Computed values

Compound	Space group	Case	Method	Remark	Computed VBM–CBM gap [eV]	experimental value
MnCoSi	Pnma	-	DFT-PBE	-	0.0	-
tetragonal WO<sub>3</sub>	P4/nmm	+2.25% uniaxial deformation along [001], cell otherwise fixed	HSE06@PBE	-	2.2	unstrained WO3 (phase not stated): band gap = 2.7 eV (indirect, approximate)
rhombohedral Zr<sub>2</sub>AsO	R-3m	under 7.5 GPa pressure	DFT (LDA)	-	0.0	-
CuInO2	R3m	on the lattice of CuGaO2	HSEsol	-	0.0	-
orthorhombic Sn<sub>8</sub>AuSb	C222	-2.4% (001) biaxial strain	PW91	-	0.0	-
rock-salt MgS	Fm-3m	+1.5% (111) biaxial strain	DFT-PBEsol	-	2.5	-
rhombohedral PtTe	R-3m	-2.4% (10-10) biaxial strain	rev-vdW-DF2	-	0.0	unstrained PtTe (R-3m): band gap = 0 eV (a metal, no gap)
TiNb5W2C4	Pm	+1.6% uniaxial strain along [001], other dimensions held	AM05	-	0.0	-
zinc-blende SiGe	F-43m	+1.2% (110) biaxial strain	hybrid DFT (HSE06)	-	1.1	Si0.5Ge0.5 (alloy, amorphous): optical gap = 1.45 eV (film, hydrogenated a-Si,Ge:H, about 50 at.% Ge, glow discharge, Tauc plot)
Hf3TiO8	P-4m2	-	RPBE	-	2.4	-
ZrP	Fm-3m	at 7.5 GPa	DFT (r2SCAN)	-	0.0	-
Co2HfSi2	I4/mmm	+0.8% biaxial strain in the (001) plane	DFT-PBEsol	-	0.0	-
orthorhombic SnGe<sub>2</sub>N<sub>4</sub>	Imma	-	PBE0@PBE	-	2.2	-
wurtzite InP	P63mc	-	GW (G0W0 from PBE)	-	1.3	InP (P63mc): band gap = 1.42 eV (nanostructure, 300 K, photoluminescence)
CuI	P4/nmm	+1% uniaxial strain along [110]	PBE0	-	3.5	unstrained CuI (F-43m): band gap = 3.1 eV (approximate value)
orthorhombic GaInTe<sub>2</sub>	Pmn2<sub>1</sub>	-	WC	-	0.0	-
trigonal GaScN<sub>2</sub>	P3m1	constrained to the ScInN<sub>2</sub> lattice	GW (G0W0 from PBE)	-	2.1	-
PbHfO2S	P4/mmm	-	hybrid DFT (HSE06)	-	2.2	-
monoclinic InSbSeTe<sub>2</sub>	C2/m	constrained to the BiSbSeTe<sub>2</sub> lattice	PBE+D3(BJ)	-	0.0	-
rhombohedral GaZnYO<sub>4</sub>	R3m	+1.6% (10-10) biaxial strain	GW (G0W0 from PBEsol)	-	4.0	-
Fe3Co	Cmmm	-0.75% uniaxial strain along [001]	DFT (LDA)	-	0.0	-
rhombohedral GaInS<sub>2</sub>	R3m	constrained to the InGaSe<sub>2</sub> lattice	HSE06@PBE	-	1.0	-
CdGe2SiS5	Cm	-	HSE06@PBE	-	0.7	-
trigonal S	P3<sub>1</sub>21	-	DFT-PBE	doubtful: it relaxed to a cell whose proportions differ from the given one's by over 8%	2.4	S (orthorhombic, Fddd): band gap = 2.6 eV
cubic AlN	F-43m	-	B3LYP	-	5.2	band gap = 5.34 eV (zincblende)
güggenite (Cu<sub>2</sub>MgO<sub>3</sub>)	-	+3% biaxial strain parallel to (001), zero out-of-plane strain	DFT-PBE	-	0.0	unstrained Cu2MgO3 (Pmmn): band gap = 1.0 eV
monoclinic HfSi<sub>3</sub>O<sub>8</sub>	P2	-	HSE06@PBE	-	6.7	-
rhombohedral BiSbSe<sub>2</sub>Te	R3m	-	DFT (LDA)	-	0.2	BiSbSe2Te (tetradymite solid solution, R-3m): band gap = 0.3 eV (77 K, scanning tunneling spectroscopy)
hexagonal InGaN<sub>2</sub>	P-6m2	-	DFT (r2SCAN)	-	0.3	In0.5Ga0.5N (alloy, wurtzite, P63mc): band gap = 1.75 eV (film, 295 K, optical absorption)
wurtzite BeO	-	+3% axial strain in the [11-20] direction	GW (G0W0 from PBE)	-	10.1	unstrained BeO (P63mc): band gap = 10.6 eV
orthorhombic RuVO<sub>4</sub>	Cmmm	-1.2% axial strain in the [001] direction	DFT (r2SCAN)	-	0.0	-
Al<sub>2</sub>SeS	-	free-standing 2D crystal	hybrid DFT (HSE06)	-	2.8	-